Calculated properties

With HSE, we obtain for PbCdSe2 in P3m1 (at 4 GPa) a calculated direct gap Eg,dir of 1.687 eV and an orientationally averaged effective hole mass (harmonic average) of 0.819 m_0. With HSE, we obtain for Mg6SSeTe4 in P3m1 (+2.25% shear strain between [0001] and [11-20]) a calculated direct gap Eg,dir of 2.649 eV, an orientationally averaged effective hole mass (harmonic average) of 0.574 m_0, an E_strain of 0.601 meV atom⁻¹ and a τ of 0.280 GPa. Calculations on BiF3 in P63/mmc with r²SCAN yield a calculated direct gap Eg,dir of 5.879 eV. With HISS, we obtain for cubic perovskite potassium niobium oxide (uniaxial strain ∥ [001]: +0.5%) a calculated direct gap Eg,dir of 4.291 eV and a median of the optical transition energies of 7.525 eV. With rev-vdW-DF2, we obtain for Cu2MoSe4 in I-42m (+2.4% shear strain between [100] and [001]) a calculated direct gap Eg,dir of 1.049 eV. Calculations on C₂₆H₂₆Cl₂N₂S₃ in P-1, triclinic with TM yield a calculated direct gap Eg,dir of 1.057 eV. Calculations on Cs₆TeSO₈F₂ in F-43m, cubic (+1.5% biaxial strain parallel to (111)) with SG4 yield a calculated direct gap Eg,dir of 2.313 eV. With HSE, we obtain for K₂Li₂HfS₄ in C2/m, monoclinic (under +1.12% shear between [010] and [001]) a calculated direct gap Eg,dir of 2.456 eV, an E_strain of 0.120 meV atom⁻¹ and a τ of 0.160 GPa. With LAK, we obtain for aluminium monoxide (AlO) in Imm2, orthorhombic (-3% biaxial strain in (010), no Poisson relaxation) a calculated direct gap Eg,dir of 2.768 eV. Calculations on C₂₂H₁₈O₂ in P-1, triclinic (at a pressure of 4 GPa) with r2SCAN+D3(BJ) (remark: doubtful: the cell isn't fully relaxed) yield a calculated direct gap Eg,dir of 2.151 eV. Calculations on platinum(IV) sulfide (PtS₂) in R-3m, rhombohedral (at a pressure of 6 GPa) with evGW0@PBEsol yield a calculated direct gap Eg,dir of 1.731 eV. With TM, we obtain for monoclinic magnesium tungsten oxide (uniaxial strain ∥ [010]: -1.5%) a calculated direct gap Eg,dir of 3.442 eV. When unstrained MgWO4 (wolframite, monoclinic, P2/c) is measured, the band gap is 4.06 eV. With optB88-vdW, we obtain for Rb₂Sn₂O₃ in R-3m, rhombohedral (under +3.6% shear between [1-100] and [0001]) a calculated direct gap Eg,dir of 1.159 eV. With HSE, we obtain for a two-dimensional structure of Sn₄Se₃Te (in-plane εxx = εyy = +2.25%) a calculated direct gap Eg,dir of 1.640 eV and an orientationally averaged effective hole mass (harmonic average) of 0.267 m_0. With sX-LDA, we obtain for C₂₃H₁₁F₅O₂S₂ in P-1, triclinic a calculated direct gap Eg,dir of 1.812 eV. Calculations on LiLa₂AgO₂Te₂ in P-4m2, tetragonal with r2SCAN+D4 yield a calculated direct gap Eg,dir of 2.376 eV. Calculations on Cd₂Zn₂SeTe₃ in Fmm2, orthorhombic with HSE yield a calculated direct gap Eg,dir of 1.616 eV. Calculations on zinc sulphide (ZnS) in P6₃mc, hexagonal (at a pressure of 5 GPa) with HSE yield a calculated direct gap Eg,dir of 3.683 eV. As measured, ZnS (sphalerite, F-43m) at ambient pressure has a band gap of 3.6 eV. Calculations on antipolar orthorhombic zirconium dioxide (under +1.5% shear between [010] and [001]) with TPSSh yield a calculated direct gap Eg,dir of 4.940 eV. When unstrained ZrO2 (monoclinic, P21/c) is measured, the smallest direct gap is 5.3 eV (electron energy loss spectroscopy). Calculations on Cd₈SeS₃Te₄ in Pm, monoclinic (at a pressure of 2 GPa) with HSE yield a calculated direct gap Eg,dir of 0.909 eV. Calculations on CdTiSi₂O₇ in C2, monoclinic with QSGW yield a calculated direct gap Eg,dir of 6.481 eV and a median of the optical transition energies of 12.88 eV. With r²SCAN, we obtain for Cd₄MgBeSe₄Te₂ in Pmm2, orthorhombic (at a pressure of 3 GPa) a calculated direct gap Eg,dir of 1.402 eV. Calculations on PbMg₅S₆ in P3m1, trigonal with GGA-PBEsol yield a calculated direct gap Eg,dir of 1.663 eV. With r²SCAN, we obtain for Sr₂ZrTiO₆ in P4/mmm, tetragonal a calculated direct gap Eg,dir of 2.576 eV. Calculations on C₈H₇BrO₂ in P-1, triclinic (at a pressure of 2 GPa) with r2SCAN+D4 yield a calculated direct gap Eg,dir of 2.415 eV. Calculations on YLuCl₂Br₄ in C2, monoclinic (+0.75% biaxial strain parallel to (001)) with HSE06+D3 yield a calculated direct gap Eg,dir of 5.477 eV, an E_strain of 0.524 meV atom⁻¹ and a mean in-plane stress (negative in compression) of 0.290 GPa. With rVV10, we obtain for COSe in R3m, rhombohedral (at a pressure of 2 GPa) a calculated direct gap Eg,dir of 3.480 eV. With r2SCAN+rVV10, we obtain for LaH₂Br in R-3m, rhombohedral (at the lattice parameters of LaH₂I) a calculated direct gap Eg,dir of 3.110 eV. Calculations on ScHfTaO6 in P-31c (-2.25% biaxial strain in the (0001) plane) with GGA-PBEsol yield a calculated direct gap Eg,dir of 3.727 eV. With CAM-B3LYP, we obtain for SZO (SrZrO₃) in Pnma, orthorhombic (uniaxial strain ∥ [100]: +1.2%) a calculated direct gap Eg,dir of 8.594 eV, an E_strain of 1.394 meV atom⁻¹ and a uniaxial stress (tension positive) of 2.684 GPa. With HSE06+D3(BJ), we obtain for C₁₀H₁₈Br₂N₄Se₂Sn in P-1, triclinic a calculated direct gap Eg,dir of 4.430 eV. With HSE, we obtain for Ba₂SrIn₃Ge₃H₃ in R3, rhombohedral a calculated direct gap Eg,dir of 0.965 eV and a median of the optical transition energies of 3.151 eV.